First-principles data

When alpha-hafnium is calculated with rev-vdW-DF2, the V/N is 22 Å^3/atom. In the lab, it shows a volume of 22.38 Å³/atom (diffraction).
When Ce3Ga3Ge2O10S3 (P-62c) is calculated with LDA, the V/N is 15 Å^3/atom.
When In2Na2GeS6 (Cc) is calculated with RPBE, the V/N is 28 Å^3/atom. In the lab, it shows a volume of 25.07 Å³/atom (293 K, diffraction).
When cubic Laves phase Co2Hf is calculated with PBE, the V/N is 14 Å^3/atom. As measured, it has a volume of 13.68 Å³/atom (diffraction).
We ran r2SCAN on iron trigallide (FeGa3) (P4_2/mnm) and found that its V/N is 16 Å^3/atom. In experiments on it, the volume is 16.12 Å³/atom (diffraction).
When barite-type strontium sulfate is calculated with vdW-DF3-opt2, the V/N is 13 Å^3/atom. As measured, it has a volume of 12.83 Å³/atom (diffraction).
We ran revTPSS on chalcopyrite copper aluminum disulfide (I-42d) and found that its V/N is 18 Å^3/atom. Experiment gives CuAlS2 (I-42d) a volume of 18.57 Å³/atom (diffraction).
When Ga3CuK2Se6 (C2/c) is calculated with BLYP, the V/N is 29 Å^3/atom. Measurements on Ga3CuK2Se6 (C2/c) find a volume of 26.18 Å³/atom (293 K, diffraction).
When Tl2Hg3S4 (C2/c) is calculated with OFR2, the V/N is 26 Å^3/atom. Experimentally, it has a volume of 25.07 Å³/atom (293 K, diffraction).
We ran r2SCAN on tiemannite (mercury selenide) and found that its V/N is 30 Å^3/atom. Measurements on HgSe (F-43m) find a volume of 28.07 Å³/atom (diffraction).
We ran r2SCAN on Ti2Sm2O5S2 (I4/mmm) and found that its V/N is 15 Å^3/atom. When it is measured, the volume is 15.22 Å³/atom (diffraction).
We ran PBE+D3 on Ag2Gd (I4/mmm) and found that its V/N is 21 Å^3/atom. As measured, it has a volume of 21.84 Å³/atom (diffraction).
We ran PBE+U on terbium vanadate (TbVO4) (I4_1/amd) and found that its V/N is 14 Å^3/atom. As measured, TbVO4 (I41/amd) has a volume of 13.58 Å³/atom (diffraction).
When VPbO3Cl (Pnma) is calculated with LAK, the V/N is 17 Å^3/atom.
We ran PBEsol on Mg3Cd (P63/mmc) and found that its V/N is 21 Å^3/atom.
When BaNd2ZnO5 (I4/mcm) is calculated with r2SCAN+rVV10, the V/N is 15 Å^3/atom. When it is measured, the volume is 14.72 Å³/atom (diffraction).